| crystal | symmetry | system | functional | remark | result | measured |
|---|---|---|---|---|---|---|
| Bi2O2Se | I4/mmm | Zn substitutional on Bi (Zn(Bi)), 1-in-10 replacement | GGA-PBEsol | - | substitutional energy 1.16 eV | - |
| Gd2Ti2O7 pyrochlore | - | - | r²SCAN | - | calculated widest gap in the density of states around E_F 3.187 eV; calculated energy gap between occupied and unoccupied states 3.187 eV | band gap 3.5 eV (cubic pyrochlore) |
| RbGeFBr2 | P2_1/m | In substitutional on Ge (In(Ge)), 1-in-6 replacement | HSE | - | substitutional energy 0.29 eV | - |
| V3NiPt | Cmcm | - | GGA-PBEsol | - | E_f -0.33 eV atom⁻¹ | - |
| La2AsSe | Pmmn | Ge substituting for As, 1 in 8 | SevenNet-0 (machine-learned potential) | - | substitutional energy 1.50 eV | - |
| Ge3C | - | (11-20)-oriented film, roughly 7 Å in thickness, corresponding to a {110} face of the cubic parent | r²SCAN | - | WF 4.60 eV | - |
| SrGe2O5 | C2/c | In substitutional on Ge (In(Ge)) (6-fold site), 1-in-8 replacement | vdW-DF2 | - | total spin moment per cell 1 Bohr magnetons; maximum site-projected spin moment 0.219 Bohr magnetons | - |
| ScCo4Al | F-43m | - | GGA-PBEsol | - | lattice constant a 6.649 angstrom | - |
| CeCuOTe | P4/nmm | (100) surface, 4.0 Å film | GGA-PBEsol | - | γ_surf 0.64 J/m² | - |
| HgGeSb2 | I-42d | (110)-oriented surface, 4.5 Å thick layer | GAM | - | CBM depth below vacuum 4.21 eV | - |
| ordered Sn0.5Ge0.5 | Pmma | (001)-oriented surface, H-terminated 6.2 Å slab | optPBE-vdW | - | CBM depth below vacuum 4.51 eV | - |
| CaZn2Bi2 | P-3m1 | (10-11) surface, 10.4 Å film | vdW-DF3-opt2 | - | CBM depth below vacuum 3.94 eV | - |
| CuAlTe2 | I-42d | - | DSH | - | calculated widest gap in the density of states around E_F 2.610 eV; calculated energy gap between occupied and unoccupied states 2.610 eV | band gap 2.06 eV |
| Sc2InF7 | Cmmm | neutral F interstitial (F(i)), 30-atom simulation cell | HISS | doubtful | calculated widest gap in the density of states around E_F 2.768 eV | - |
| Rb2CuVS4 | Fddd | - | MACE-MPA-0 (machine-learned potential) | - | V/N 28.4 Å³/atom | volume 26.55 Å³/atom (293 K, diffraction) |
| BiAlO3 | P4mm | Ti substitutional on Al (Ti(Al)), 1-in-8 replacement | GGA-PBEsol | - | substitutional energy 0.46 eV | - |
| ordered Zr0.5Ti0.5Se2 | P2/m | Sb substitutional on Ti (Sb(Ti)), 1-in-4 replacement | r2SCAN+D3(BJ) | - | lattice constant a 6.056 angstrom; b lattice parameter 3.726 angstrom; lattice parameter c 6.455 angstrom; average distance from the dopant site to its 6 nearest neighbors 2.749 angstrom; relative change in volume per atom 2.452 % | - |
| LaCuGa | P-62m | (10-10)-oriented surface, 12.2 Å thick layer | r²SCAN | - | γ_surf 1.09 J/m² | - |
| NiPd5Si3 | Amm2 | - | MACE-MPA-0 (machine-learned potential) | - | Debye temperature from elastic constants 294.6 K | - |
| HfSeTe | Pm | - | r2SCAN+D3(BJ) | - | lattice constant a 6.679 angstrom; b lattice parameter 3.861 angstrom; lattice parameter c 13.22 angstrom | - |
| Cu3NiAl4 | P4/mmm | - | MACE-MPA-0 (machine-learned potential) | - | c44 81.09 GPa; maximum phonon frequency at Γ (simulation cell) 323.4 1/cm; Poisson's ratio (Voigt–Reuss–Hill average) 0.380 | - |
| MoGeO2 | R-3m | - | PET-MAD-S 1.6 (machine-learned potential) | - | modulus of rigidity (Hill average) 60.76 GPa; aggregate Young's modulus Y (VRH) 157.6 GPa; c11 225.8 GPa; c12 149.8 GPa; c13 31.02 GPa; c33 289.9 GPa | - |
| Hf2Ti2VN5 | R-3m | - | rVV10 | - | electronic density of states near the Fermi level (within about 0.4 eV) 0.509 states/eV per atom | - |
| TiTaMn | - | (110)-oriented film, thickness ≈ 11 Å | GGA-PBEsol | - | electronic density of states near the Fermi level (within about 0.2 eV) 0.824 states/eV per atom | - |
| TiWCo3Al3 | P-4m2 | - | r²SCAN | - | electronic density of states near the Fermi level (within about 0.4 eV) 0.604 states/eV per atom; electron spin polarization in an energy window around E_F -27.14 %; maximum site-projected spin moment 1.755 Bohr magnetons | - |
| ScFe4Si2 | P4_2/mnm | (001)-oriented surface, 9.3 Å thick layer | mTASK | doubtful | WF 4.01 eV | - |
| RuNi6Zn | P4/mmm | neutral Ru vacancy, 32-atom cell | optB86b-vdW | - | electronic density of states near the Fermi level (within about 0.4 eV) 1.388 states/eV per atom; electron spin polarization in an energy window around E_F -10.92 %; total spin moment per cell 6.3 Bohr magnetons; maximum site-projected spin moment 0.416 Bohr magnetons | - |
| LaAuAs | P3m1 | - | MS-PBEl | - | calculated band gap 0.00 eV | - |
| ordered InCl0.6I0.4 | C2/m | (100)-oriented surface, 6.3 Å thick layer | HSE | - | γ_surf 0.04 J/m² | - |
| Ni2B | Fm-3m | (311)-oriented surface, 8.7 Å thick layer | HSE | doubtful: it includes the strain energy of another functional's geometry | γ_surf 2.39 J/m² | - |
| ordered Mg4Ag3Al0.5Ga0.5 | I4/mmm | - | HSE | - | calculated band gap 0.00 eV | - |
| GdNbO4 | I41/amd | - | HSE | - | magnetic moment 1.17 Bohr magnetons per atom | - |